Computed values

Task: estimate the PBE0 result for cubic perovskite PbTiO₃.
Answer: calculated E_gap 3.4 eV

Task: estimate the LDA result for TaNbC in P3m1, #156 (-0.75% biaxial strain in the (0001) plane).
Answer: calculated E_gap 0.0 eV

Q: What does GW (G0W0@PBE) give for BaCdF₄ in R-3m, #166?
A: The calculated E_gap is 6.5 eV.

Experimentally, PbTe0.5Se0.5 (alloy, Fm-3m) has a band gap of 0.3 eV (300 K, optical gap).
Task: estimate the HSE06 result for ordered PbTe₀.₅Se₀.₅ in P4/mmm, #123.
Answer: calculated E_gap 0.6 eV

Task: estimate the LDA result for Sb4P3As in Amm2 (on the lattice of In4P3As).
Answer: calculated E_gap 0.0 eV

Experimentally, LiInO2 (I41/amd) has an optical gap of 4.0 eV (from a Tauc plot, at an unstated temperature, by diffuse reflectance, on a powder).
Task: estimate the SCAN result for LiInO2 in I41/amd (+2.4% biaxial strain in the (001) plane).
Answer: calculated E_gap 2.5 eV

Task: estimate the PBE result for ordered Sc₀.₇₅Al₀.₂₅N in R-3m, #166 (+2% uniaxial strain along [11-20], other dimensions held).
Answer: calculated E_gap 0.2 eV

Q: What does HSE06@PBE give for ZrSi5N8 in I-4 (+1.5% biaxial strain in the (001) plane) (remark: doubtful: the step to a band edge, which was taken from another method's bands, may not hold here)?
A: The calculated E_gap is 4.7 eV.